Calculated properties

1. La$_3$SiSb (space group Pnma): r²SCAN+rVV10 (remark: the magnetic order is undecided) maximum atomic magnetic moment μ$_{max}$ 0.17 μ_B, net magnetization 0.07 T, abs((N_↑ − N_↓)/(N_↑ + N_↓)) at E$_F$ 9 %
2. stannite Cu$_2$CdSiTe$_4$(001) slab: r²SCAN+rVV10 ionization energy 4.81 eV
3. SrBi$_2$Te$_4$ (space group R-3m): r²SCAN+rVV10 mean atomic volume 35.9 Å^3/atom
4. Ba$_6$Sb$_3$O (space group Cmc2$_1$): r²SCAN+rVV10 enthalpy of formation -1.49 eV per atom
5. NaAc$_3$Se$_4$ (space group Cmmm): r²SCAN+rVV10 mass density 6.95 g/cc, energy above the convex hull of competing phases 18 meV per atom, cohesion energy 5.01 eV per atom, D(E$_F$) 0.36 per eV per atom
6. Fe3(P2O7)2 (space group P21/c): r²SCAN+U, with PBEsol+U's ε∞ max. Gamma-point phonon frequency (incl. LO/TO splitting) 1245 1/cm, Pekar factor 1/ε$_∞$ − 1/ε_0 0.144
7. Sc2Ni2Ge3 (space group Cmcm): r²SCAN intraband plasma energy at the r2SCAN level 2.32 eV, r2SCAN resistivity of a square wire of width 8 nm at 300 K 62.4 μΩ cm, phonon contribution to the resistivity at 77 K (Ziman formula, r2SCAN meta-GGA) 8.64 μΩ cm, τ$_{Drude}$ (300 K, r2SCAN) 14.8 fs, temperature coefficient of the phonon-limited resistivity at 300 K in r2SCAN 0.369 % per K, electrical resistivity anisotropy ratio (max/min) 2.41
8. BaAg2SiSe4 (space group I222): r²SCAN enthalpy of formation -0.93 eV per atom
9. NaAlS2 (space group I-42d): HSE06 calculated band gap 4.77 eV
10. CaCu5-type SrPt$_5$(21-31) slab: r²SCAN+rVV10 WF 4.59 eV
11. Ba$_2$NiUO$_6$ (space group Fm-3m): Boltzmann equation in r²SCAN+U (remark: without scattering by spins) r2SCAN+U Boltzmann-transport phonon thermal conductivity anisotropy factor (highest/lowest direction) at T = 300 K 1.00, κ$_{lat}$ along the lowest-conductivity axis (T = 300 K, BTE, r²SCAN+U) 4.59 W/(m K), r2SCAN+U BTE lattice thermal conductivity κ$_{lat}$ at 300 K, averaged over x, y and z 4.59 W/(m K), orientationally averaged lattice contribution to the thermal conductivity for a crystallite size of 50 nm at 300 K (DFT+U, r2SCAN functional) 3.3 W/(m K)
12. CeV2O5 (space group Pbam), (130) surface: r²SCAN surface energy per unit area 1.16 J/m²
13. ullmannite-type BiIrS: HSE06 hole Fermi surface complexity factor (HSE06) 5.9, HSE06 hole effective mass along the lightest direction 0.40 m₀, m$_h$* in the heaviest direction (HSE06) 0.40 m₀, smallest HSE06-calculated vertical energy distance from the hole band to the next band near the VB edge 0.27 eV, assured hole complexity factor calculated with the HSE06 hybrid functional 5.9, assured hole DOS mass m$_{dh}$ calculated with the HSE06 hybrid functional 1.30 m₀
14. cubic SrGeO$_3$: r²SCAN shear elastic modulus 136 GPa, elastic modulus 331 GPa
15. Li$_2$WO$_4$ (space group Fd-3m), temperature: 300: Boltzmann equation in r²SCAN+U r2SCAN+U BTE lattice thermal conductivity κ$_{lat}$ at 300 K, averaged over x, y and z 1.93 W/(m K), κ$_{lat}$ along the lowest-conductivity axis (T = 300 K, BTE, r²SCAN+U) 1.93 W/(m K), r2SCAN+U Boltzmann-transport phonon thermal conductivity anisotropy factor (highest/lowest direction) at T = 300 K 1.00, mean relative phonon linewidth at 300 K (BTE, r2SCAN+U) 7.24 %, proportion of κ$_{lat}$ due to intermode phonon tunnelling at 300 K (Boltzmann transport, r²SCAN+U) 23.27 %
16. InBr2 (space group Pnna): r²SCAN's bands fitted to HSE06's (with spin-orbit coupling) energy gap E$_g$ of the band structure used, at the HSE06+SOC level 3.19 eV
17. LaCdAl (space group C2/m): phonons alone in r²SCAN, at 300 K electron mean free path λ at 300 K (r2SCAN, with any SOC correction) 6.3 nm, ρ$_{ph}$(300 K) from r2SCAN with any SOC correction 59.14 μΩ cm
18. Ni$_2$V$_2$O$_7$ (space group P2$_1$/c): r²SCAN+U, at 300 K with vibrations vibrationally corrected r²SCAN+U equilibrium volume at 300 K 11.47 Å^3/atom [measured: volume 11.33 Å³/atom (diffraction)]
19. Sc$_2$TaC$_2$ (space group P-3m1), spin-orbit: if heavy: the bands' velocities (r²SCAN, with PBEsol's spin-orbit correction) plasma frequency (r2SCAN, with any SOC correction) 4.00 eV
20. MnP-type RhAs: isotropic Eliashberg theory in r²SCAN isotropic Eliashberg T$_c$ (r2SCAN, SOC-corrected where applicable) 0.5 K
21. Cu$_3$MgV$_4$O$_{14}$ (space group P1): r²SCAN+U (remark: without LO-TO splitting) top zone-centre optical mode 992 1/cm
22. BaZnBe$_2$O$_4$(0001) slab (space group P-62c): r²SCAN surface energy per unit area 0.81 J/m²
23. Ir$_2$ZrSi (space group Cmcm): r²SCAN bulk resistivity at room temperature 52.5 μΩ cm
24. LaY$_5$Cu$_4$ (space group P4/mmm): r²SCAN shear elastic modulus 31 GPa, elastic modulus 78 GPa